monoclinic KSrFeBr$_{5}$ (space group C2/c, No. 15)
functional: HSE06
theoretical least direct gap: 3.63 eV

tetragonal Sr$_{2}$TiPt$_{4}$Sn$_{3}$ (space group P$\bar{4}$m2, No. 115)
functional: r2SCAN
quadrupole coupling size (Ti): 7.10 MHz
highest NQR line (Ti): 1.52 MHz

hexagonal Li$_{2}$Ca$_{2}$Si$_{2}$O$_{7}$ (space group P6$_{1}$22, No. 178)
functional: r²SCAN + spin-orbit coupling
valence spin splitting: 3 meV
conduction spin splitting: 0.00 meV

orthorhombic CeAm$_{2}$Po$_{3}$ (space group Immm, No. 71)
functional: r²SCAN+rVV10
plasma frequency: 1.71 eV
rms Fermi velocity: 2.35 ×10⁵ m/s
resistivity times mean free path: 51.1 ×10⁻¹⁶ Ω m²
lowest plasma frequency: 1.05 eV
highest plasma frequency: 2.15 eV
resistivity times mean free path along best axis: 36.5 ×10⁻¹⁶ Ω m²

orthorhombic YbAuSn (space group Imm2, No. 44)
functional: r2SCAN
interband ε2 (3 eV): 12
interband ε2 (5 eV): 7.6

TiCoRhAl (space group F-43m)
functional: r2SCAN
states at the Fermi level: 0.32 per eV per atom

orthorhombic Y$_{2}$ScMg (space group Imm2, No. 44)
functional: r2SCAN
states at the Fermi level per eV per atom of its element (Y 4d): 1.18
states at the Fermi level per eV per atom of its element (Sc 3d): 1.20

C10H14O3S2 (space group P21)
functional: r²SCAN+rVV10
gap slope with pressure: -105 meV/GPa
theoretical gap slope with log volume: 1.31 eV
theoretical least direct gap slope with log volume: 0.48 eV
hydrostatic bulk modulus: 12.4 GPa

Na2MgSiO4 (space group Pc)
functional: HSE06
theoretical least direct gap: 5.75 eV
theoretical band gap with spin-orbit coupling: 5.64 eV

rhombohedral ScMoN$_{2}$ (space group R$\bar{3}$m, No. 166)
functional: r2SCAN
states at the Fermi level per eV per atom of its element (Sc 3d): 0.062
states at the Fermi level per eV per atom of its element (Mo 4d): 0.57
states at the Fermi level per eV per atom of its element (N 2p): 0.11

monoclinic Ca$_{2}$YMgTe$_{4}$ (space group P2/m, No. 10)
functional: r²SCAN+rVV10
states at the Fermi level: 0.32 per eV per atom

rhombohedral Cs$_{2}$InSbI$_{6}$ (space group R$\bar{3}$, No. 148)
functional: r²SCAN+rVV10
theoretical band gap with spin-orbit coupling: 0.25 eV

cubic Cu$_{3}$Pd$_{4}$O$_{12}$ (space group Im$\bar{3}$, No. 204)
functional: r2SCAN
nearest neighbours (Cu–O): 1.84 Å
nearest neighbours (Pd–O): 2.00 Å

orthorhombic Dy$_{3}$FeO$_{6}$ (space group Cmc2$_{1}$, No. 36)
functional: r²SCAN+U
mean Bader basin volume (Dy): 13.3 Å³
mean Bader basin volume (Fe): 10.0 Å³
mean Bader basin volume (O): 13.8 Å³

PuFeC2 (space group P4/nmm)
functional: r2SCAN
theoretical band gap with spin-orbit coupling: 0.00 eV

tetragonal Ca$_{2}$PdAl$_{12}$ (space group P4/nbm, No. 125)
functional: r2SCAN
unscreened plasma energy of free electrons: 4.34 eV
least unscreened plasma energy over polarisations: 2.63 eV
lowest plasmon: 14.30 eV
sunlight absorbed by an opaque piece: 34 %
daylight through a 10 nm film: 14 %
width of hyperbolic range: 0.00 eV

tetragonal Sr$_{2}$Ag$_{3}$InSn$_{4}$ (space group P$\bar{4}$m2, No. 115)
functional: r2SCAN
resistivity times mean free path along worst axis: 114 ×10⁻¹⁶ Ω m²

Zr2AsSe2 (space group R-3m)
functional: r²SCAN+rVV10
shear modulus: 29.6 GPa
Young's modulus: 73.7 GPa
Poisson ratio: 0.25
density: 5.92 g/cm³
hydrostatic bulk modulus: 43.4 GPa
universal anisotropy index: 2.2

orthorhombic Rb$_{5}$O$_{2}$F (space group Cmcm, No. 63)
functional: HSE06
theoretical least direct gap: 1.42 eV
theoretical band gap with spin-orbit coupling: 1.40 eV

trigonal RbHgScCl$_{6}$ (space group P$\bar{3}$1c, No. 163)
functional: r²SCAN+rVV10
electrons per atom (filled shells, Rb 4p): 6.0
band centre from the valence band top (filled shells, Rb 4p): -8.52 eV
electrons per atom (filled shells, Hg 5d): 10
band centre from the valence band top (filled shells, Hg 5d): -4.94 eV
electrons per atom (filled shells, Sc 3d): 1.5
electrons per atom (filled shells, Cl 3p): 5.6

tetragonal CaRuO$_{4}$ (space group I4$_{1}$/amd, No. 141)
functional: r2SCAN
mean Bader basin volume (Ca): 11.6 Å³
mean Bader basin volume (Ru): 12.5 Å³
mean Bader basin volume (O): 16.1 Å³

orthorhombic YScGa$_{2}$ (space group Amm2, No. 38)
functional: r2SCAN
mean Bader basin volume (Y): 17.1 Å³
mean Bader basin volume (Sc): 13.7 Å³
mean Bader basin volume (Ga): 28.6 Å³

Rb3NpF6 (space group P21/c)
functional: r²SCAN shifted to the HSE06 gap
refractive index at long wavelengths: 1.46
electronic permittivity: 2.13
refractive index at 589 nm: 1.47
birefringence at long wavelengths: 0.024
birefringence at 589 nm: 0.031
onset of direct absorption at 1 per μm: 4.51 eV

orthorhombic LaSeCl (space group Pnma, No. 62)
functional: r²SCAN+rVV10 shifted to the HSE06 gap
theoretical onset above band gap: 0.81 eV
onset of direct absorption at 10 per μm: 3.45 eV
direct absorption at 589 nm: 0.00 per μm
efficiency of an ideal solar cell 0.5 μm thick by direct absorption: 6.3 %

triclinic CuP$_{15}$ (space group P$\bar{1}$, No. 2)
functional: HSE06
theoretical band gap: 1.79 eV

trigonal KLiPdF$_{6}$ (space group P312, No. 149)
functional: r2SCAN
electrons per atom (filled shells, K 3p): 6.0
band centre from the valence band top (filled shells, K 3p): -9.78 eV
electrons per atom (filled shells, Pd 4d): 7.5
band centre from the valence band top (filled shells, Pd 4d): -3.16 eV
electrons per atom (filled shells, F 2p): 5.6
band centre from the valence band top (filled shells, F 2p): -2.43 eV

Rb4Ce3UTe8 (space group R-3m, no. 166)
functional: r²SCAN+rVV10
formation energy: -1.56 eV/atom

tetragonal Y$_{2}$PdCu$_{3}$Ge$_{4}$ (space group P$\bar{4}$m2, No. 115)
functional: r2SCAN
resistivity times mean free path along worst axis: 20.3 ×10⁻¹⁶ Ω m²

monoclinic BaS$_{2}$ (space group C2/c, No. 15)
functional: r2SCAN
r2SCAN gap without the coupling: 1.94 eV
experiment: BaS2 (C2/c): band gap = 2.72 eV (nanostructure, diffuse reflectance)

monoclinic CsTiBr$_{3}$ (space group C2/m, No. 12)
functional: r²SCAN+U+rVV10
electron mass (at 2° from c): 13 m_e
electron mass (at 2° from the normal to the bc plane): 29 m_e

orthorhombic Y$_{6}$Ag$_{2}$Al (space group Immm, No. 71)
functional: r2SCAN
magnetic moment: 0.04 μB/atom

tetragonal LaScZn (space group P4/nmm, No. 129)
functional: r2SCAN
electrons per atom (filled shells, La 5d): 2.5
band centre from the Fermi level (filled shells, La 5d): -1.21 eV
electrons per atom (filled shells, La 4f): 0.1
band centre from the Fermi level (filled shells, La 4f): -0.84 eV
electrons per atom (filled shells, Sc 3d): 1.9
band centre from the Fermi level (filled shells, Sc 3d): -1.15 eV